First-principles data

Within r2SCAN, β-cristobalite silica in I-42d, no. 122 is found to have a calculated direct band gap of 6.569 eV. In experiments on SiO2 (P42/mnm), the optical gap is 8.75 eV (single crystal, 290 K, optical absorption threshold).
Within PET-OMat-S (machine-learned potential), monoclinic Ti8CN3 in P2/m, no. 10 (12 GPa) is found to have a cell volume per atom of 11.9 Å³ per atom.
tetragonal hafnium silicon selenide (HfSiSe) in P4/nmm, no. 129 ((001) in-plane biaxial strain of -2%) was studied in r2SCAN (remark: doubtful: it relaxed to a cell whose proportions differ from the given one's by over 8%; without LO-TO splitting), where its highest-frequency Γ mode without LO–TO splitting equals 332 cm-1.
tetragonal CaMnNiP2 in I-4m2, no. 119 was studied in SevenNet-0 (machine-learned potential) (remark: doubtful: it relaxed to a cell whose proportions differ from the given one's by over 8%), where its cell volume per atom equals 14.3 Å³ per atom.
Within LDA, monoclinic Ga2AlSb3 in C2/m, no. 12 ((001) in-plane biaxial strain of +2%) is found to have a calculated band gap of 0.00 eV.
trigonal CdMnSe2 in P3m1, no. 156 (in the unit cell of CdZnSe2) was studied in rSCAN, where its largest local magnetic moment (spin contribution) equals 4.398 Bohr magnetons.
Within PBE+U, monoclinic Li5Mn2Ni5O12 in C2, no. 5 is found to have a cell volume per atom of 8.9 Å³ per atom.
tetragonal Au2InSb in P4/mmm, no. 123 was studied in PET-OMat-S (machine-learned potential) (remark: doubtful: it relaxed to a cell whose proportions differ from the given one's by over 8%), where its E_f equals 0.01 eV atom⁻¹.
tetragonal Fe2CoNi in P4/mmm, no. 123 (-1.5% [100] uniaxial strain) was studied in PBE, where its density of states at the Fermi energy equals 1.126 states/eV per atom, its ⟨vF⟩ equals 3.008 10⁵ m/s, its spin polarization near the Fermi level equals -35.08 % and its largest local magnetic moment (spin contribution) equals 2.517 Bohr magnetons.
Within PBEsol, monoclinic Sc3Ga2AlN6 in Cm, no. 8 ((100) in-plane biaxial strain of +1.6%) is found to have a CBM effective mass of 0.30 m0.
Within PBE+U, cubic CsMnBO3 in P2_13, no. 198 is found to have a lattice constant a of 7.375 Å.
monoclinic ordered Sn0.5Si0.5O2 in P2, no. 3 (in the unit cell of TiSiO4) was studied in r2SCAN, where its calculated band gap equals 3.37 eV.
Within PBEsol, orthorhombic Mg10AlAs in Amm2, no. 38 (+1.2% [010] uniaxial strain) is found to have a distance from Mg to its farthest first-shell neighbor of 3.274 Å and an average strain perpendicular to the loading direction of -0.310 %.
Cd2PI in P3m1 was studied in LDA, where its lowest zone-center optical phonon frequency (negative if imaginary) equals 27.56 cm-1.
orthorhombic Rb2EuZn7 in Cmcm, no. 63 was studied in PBE+U, where its E_f equals -0.01 eV atom⁻¹.
Within rigid-ion Morse (force field), rhombohedral zinc metastannate (ZnSnO3) in R32, no. 155 (R32 phase prior to relaxation) is found to have a lowest zone-center optical phonon frequency (negative if imaginary) of 113.9 cm-1.
hexagonal lithium gallate (LiGaO2) in P6_3/mmc, no. 194 was studied in LDA, where its lowest zone-center optical phonon frequency (negative if imaginary) equals -219.9 cm-1, its average ε∞ equals 3.529, its static refractive index n(0) averaged over directions equals 1.879 and its birefringence Δn (ne − no) equals -0.209. In experiments on LiGaO2 (Pna21), the electronic permittivity is 3.03 (along a, by spectroscopic ellipsometry) and the refractive index is 1.6955 (single crystal, at 2600 nm, least principal value).
Within PBEsol, orthorhombic Y2PF3 in Cmmm, no. 65 (6 GPa) is found to have a cell volume per atom of 21.5 Å³ per atom.
Within PET-OMAD-S (machine-learned potential), monoclinic Ti2Nb2MoN5 in Cm, no. 8 ((001) in-plane biaxial strain of +1.2%) is found to have a cell volume per atom of 10.0 Å³ per atom.
cubic rubidium manganese fluoride was studied in LDA+U, where its magnetization M equals 0.00 μ_B/atom.
trigonal TiMoGe in P3m1, no. 156 was studied in PBEsol, where its ρλ perpendicular to the c-axis equals 16.33 10⁻¹⁶ Ω m² and its ρ0λ along c equals 17.80 10⁻¹⁶ Ω m².
orthorhombic HfVGa4 in Pmmm, no. 47 was studied in PBE, where its cell volume per atom equals 16.7 Å³ per atom.
Within PBE+D3(BJ), monoclinic CdSnO2 in P2_1/m, no. 11 is found to have an E_f of -1.14 eV atom⁻¹.
rhombohedral ordered Ge0.5Si2.5N4 in R-3m, no. 166 ((0001) in-plane biaxial strain of +2.4%) was studied in GFN1-xTB (tight binding), where its elastic strain energy equals 16.97 meV/atom and its average in-plane normal stress (+ tensile, − compressive) equals 11.78 GPa.
tetragonal ordered Hf0.5Zr0.5NbO4 in P-4m2, no. 115 was studied in SevenNet-0 (machine-learned potential), where its compression modulus equals 145 GPa.
Within LDA, orthorhombic InGaNSb in Pmm2, no. 25 is found to have a compression modulus of 80 GPa.
Within PBE, tetragonal Ti3MoRuCo in P4mm, no. 99 ((001) in-plane biaxial strain of -1%) is found to have a lattice constant a of 3.047 Å, a unit-cell edge length c of 9.293 Å, a volumetric mass density of 7.690 g cm⁻³, a ⟨dNN⟩ of 2.637 Å, a shortest Mo–neighbor distance in the first coordination shell of 2.676 Å and a distance from Mo to its farthest first-shell neighbor of 2.699 Å.
Within PBE, TaNb5AsP5 in Cm is found to have a mean density of states in a window of roughly ±0.4 eV centred on EF of 0.261 states/eV per atom.
Within vdW-DF2, TaNbP2 in P-6m2 is found to have a calculated band gap of 0.00 eV.
Within PBEsol, BaSrBi in I4/mmm (-1% biaxial strain in the (001) plane) is found to have an elastic strain energy of 0.678 meV/atom and an average in-plane normal stress (+ tensile, − compressive) of -0.306 GPa.
Within LDA, trigonal YGaAl2N4 in P3m1, no. 156 is found to have an E_f of -1.39 eV atom⁻¹.
tetragonal ordered SnSe0.5Te0.5 in P4/mmm, no. 123 was studied in PET-OMat-S (machine-learned potential), where its E_f equals -0.34 eV atom⁻¹.